Simulation summary

Task: estimate the r²SCAN result for Mg2Ge [Pnma] (+1.6% biaxial strain in the (001) plane).
Answer: length of lattice vector a 7.158 angstrom, lattice parameter b 4.273 angstrom, lattice parameter c 7.977 angstrom, density 3.301 g/cm3, average distance from each atom to its closest neighbor 2.695 angstrom and minimum distance from Ge to its nearest neighbors 2.646 angstrom
When unstrained Mg2Ge (Fm-3m) is measured, the density is 3.09 g/cm³ (298 K).

Task: estimate the r²SCAN result for In6N2P3Sb [Pm].
Answer: length of lattice vector a 5.687 angstrom, lattice parameter b 3.985 angstrom, lattice parameter c 12.26 angstrom, density 5.569 g/cm3, average distance from each atom to its closest neighbor 2.364 angstrom and β angle of the conventional unit cell 90.30 degrees

Q: What does r²SCAN+D3(BJ) give for monoclinic C6F6 [P21/c, monoclinic]?
A: The length of lattice vector a is 5.921 angstrom, the lattice parameter b is 4.650 angstrom, the lattice parameter c is 10.46 angstrom, the density is 2.168 g/cm3, the average distance from each atom to its closest neighbor is 1.329 angstrom and the β angle of the conventional unit cell is 98.17 degrees.
Measurements on C6F6 (phase not stated) find a density of 2.7 g/cm³.

Task: estimate the r²SCAN result for orthorhombic Al8NbNi2 [Immm, orthorhombic].
Answer: length of lattice vector a 3.846 angstrom, lattice parameter b 7.171 angstrom, lattice parameter c 11.77 angstrom, density 4.359 g/cm3, average distance from each atom to its closest neighbor 2.576 angstrom and minimum distance from Ni to its nearest neighbors 2.521 angstrom

Q: What does HSE06 give for rhombohedral CdGa4Sb4Se [R3m, rhombohedral] (-1.6% biaxial strain parallel to (0001))?
A: The length of lattice vector a is 4.268 angstrom, the lattice parameter c is 53.67 angstrom, the density is 5.633 g/cm3, the average distance from each atom to its closest neighbor is 2.595 angstrom, the minimum distance from Ga to its nearest neighbors is 2.443 angstrom and the longest Ga–neighbour distance in the first coordination sphere is 2.663 angstrom.

Q: What does r²SCAN give for Mg2ScPd9 [R-3m] (at 8 GPa)?
A: The length of lattice vector a is 5.082 angstrom, the lattice parameter c is 25.98 angstrom, the density is 9.015 g/cm3, the average distance from each atom to its closest neighbor is 2.651 angstrom, the minimum distance from Sc to its nearest neighbors is 2.934 angstrom and the longest Sc–neighbour distance in the first coordination sphere is 2.934 angstrom.

Q: What does r²SCAN give for Zr6IrSb2 [P-62m] (+1.2% biaxial strain in the (0001) plane)?
A: The length of lattice vector a is 7.970 angstrom, the lattice parameter c is 3.628 angstrom, the density is 8.179 g/cm3, the average distance from each atom to its closest neighbor is 2.878 angstrom, the minimum distance from Ir to its nearest neighbors is 2.690 angstrom and the longest Ir–neighbour distance in the first coordination sphere is 2.690 angstrom.

Q: What does r²SCAN+D3(BJ) give for SbO2IF8 [P21/c] (at 6 GPa)?
A: The length of lattice vector a is 5.127 angstrom, the lattice parameter b is 9.305 angstrom, the lattice parameter c is 11.67 angstrom, the density is 5.235 g/cm3, the average distance from each atom to its closest neighbor is 1.831 angstrom and the minimum distance from F to its nearest neighbors is 1.816 angstrom.
Experimentally, SbO2IF8 (P21/c) has a = 5.72, b = 9.96, c = 12.56 Å (single crystal, single-crystal X-ray diffraction, on the paper's own axes).

Task: estimate the r²SCAN result for hexagonal GaIn3Mg12Zn2 [P-6, hexagonal].
Answer: length of lattice vector a 8.033 angstrom, lattice parameter c 6.742 angstrom, density 3.687 g/cm3, average distance from each atom to its closest neighbor 2.872 angstrom, minimum distance from In to its nearest neighbors 2.917 angstrom and longest In–neighbour distance in the first coordination sphere 3.371 angstrom

Q: What does PBEsol give for monoclinic AgCr3O8 [C2/m, monoclinic]?
A: The length of lattice vector a is 8.415 angstrom, the lattice parameter b is 5.459 angstrom, the lattice parameter c is 6.861 angstrom, the density is 4.136 g/cm3, the average distance from each atom to its closest neighbor is 1.715 angstrom and the β angle of the conventional unit cell is 93.32 degrees.

Task: estimate the r²SCAN result for Cd2PtSn [Cmc21] (+0.5% uniaxial strain along [001]).
Answer: length of lattice vector a 3.981 angstrom, lattice parameter b 9.813 angstrom, lattice parameter c 8.623 angstrom, density 10.62 g/cm3, average distance from each atom to its closest neighbor 2.776 angstrom and minimum distance from Cd to its nearest neighbors 2.815 angstrom

Task: estimate the r²SCAN result for orthorhombic GeMoTi [Pnma, orthorhombic] (7.5 GPa).
Answer: length of lattice vector a 6.708 angstrom, lattice parameter b 3.345 angstrom, lattice parameter c 8.142 angstrom, density 7.870 g/cm3, average distance from each atom to its closest neighbor 2.536 angstrom and minimum distance from Ti to its nearest neighbors 2.606 angstrom